Ti2GaC (R3m), (11-20) surface, 7.6 Å film by r²SCAN+SOC → density of states within about 0.2 eV of the Fermi level 0.767 states/eV per atom
orthorhombic magnesium zinc oxide (MgZnO2) (Pmma), (100)-oriented surface, 14.8 Å film by HSE12 → theoretical band gap 4.50 eV; vs experimental value: Mg0.5Zn0.5O (alloy): band gap 4.5 eV (film, metastable solid solution)
rhombohedral intermetallic Ta3W3Mo (R3m), vanadium incorporated on the Mo sublattice, 1 in 4 by HSEsol → density of states within about 0.4 eV of the Fermi level 0.545 states/eV per atom
orthorhombic indium gallium oxide (InGaO3) (Cmc21) by MACE-MPA-0+D3(BJ) (machine-learned potential) → volume 12.8 Å³/atom; vs experimental value: InGaO3 (P63/mmc): volume 11.42 Å³/atom (diffraction)
tetragonal intermetallic Sr2Pd4AuGa3 (P-4m2) by PBEsol → bulk modulus 90 GPa
rhombohedral cadmium zinc selenide (Cd2Zn3Se5) (R3m), Bi incorporated on the Cd sublattice (BiCd) (site 2 of 2), 1 in 6 by HSE06 (remark: doubtful: the run may have ended in a false, metastable or unconverged electronic or spin state) → theoretical widest gap near the Fermi level 1.696 eV
tetragonal intermetallic Sc5Cu4Al (P4/mmm), (101)-oriented surface, 12.6 Å film by r²SCAN → mean distance to the nearest neighbour 2.725 Å, distance between the film's outermost nuclei 11.84 Å, shortest distance between two atoms 2.525 Å
trigonal hafnium vanadium indium carbide (HfV3In2C2) (P3m1), (11-20)-oriented surface, 4.6 Å film by r²SCAN → surface energy 2.03 J/m2
NbRh, (101) film, about 11 Å thick by HSE06 → work function 4.31 eV
monoclinic cadmium mercury zinc telluride (CdHg3ZnTe5) (Cm), neutral vacancy on the Te sublattice (VTe) (site 2 of 5), 30-atom cell by mBEEF → theoretical widest gap near the Fermi level 0.263 eV, theoretical gap between filled and empty levels 0.263 eV
IrAl3 (P63/mmc) by LAK → density of states within about 0.4 eV of the Fermi level 0.193 states/eV per atom
HfTi2B4 (Immm), V substituting for Ti, 1 in 10 by r²SCAN → lattice constant a 3.084 Å, lattice constant b 3.347 Å, lattice constant c 13.87 Å, mean distance from the doped site to its 7 nearest neighbours 2.363 Å, change in volume per atom -0.935 %
NbTe3, Ta substituting for Nb in a sheet, 1 in 8 by r²SCAN → substitution energy 0.38 eV
monoclinic scandium aluminum nitride (ScAlN2) (Pm), P incorporated on the N sublattice (PN) (site 3 of 6), 1 in 12 by PET-MAD-S 1.6 (machine-learned potential) → substitution energy 4.74 eV
monoclinic Ga3Al2NP4 (Cm) by PBEsol → energy of formation -0.45 eV/atom
orthorhombic intermetallic Ti5MoMn6 (Immm), (001)-oriented surface, 12.5 Å film by r²SCAN (remark: doubtful) → density of states within about 0.2 eV of the Fermi level 0.734 states/eV per atom, spin polarisation near the Fermi level -54.94 %, largest spin moment on one atom 3.215 μB